First-principles data

rVV10 run on orthorhombic TbMnO3 [Pnma] (remark: 4f moments left out) finished: spin moment at the Mn site = 3.00 μB; vs lab value: ordered moment = 3.9 μB (single crystal, for Mn, 15 K, neutron diffraction)
B3LYP run on tetragonal Tl6SI4 [P4/mnc], structure relaxed with r2SCAN+rVV10 (remark: it relaxed far from the starting structure) finished: theoretical direct band gap = 2.51 eV; vs lab value: band gap = 2.04 eV